Formula, Symmetry, System, experiment, Functional, Result
vacancy-ordered double perovskite Cs2WCl6, Fm-3m, -, "volume = 29.87 Å³/atom (293 K, diffraction)", SevenNet-l3i5 (machine-learned potential), volume per atom 32.9 Å³ per atom
W2Se3Te, -, 2D sheet, -, GGA-PBE, lattice parameter along the a axis 3.380 angstrom; b-axis length 5.842 angstrom; mean nearest-neighbor separation 2.580 angstrom; height difference Δz between the highest and lowest atoms 3.571 angstrom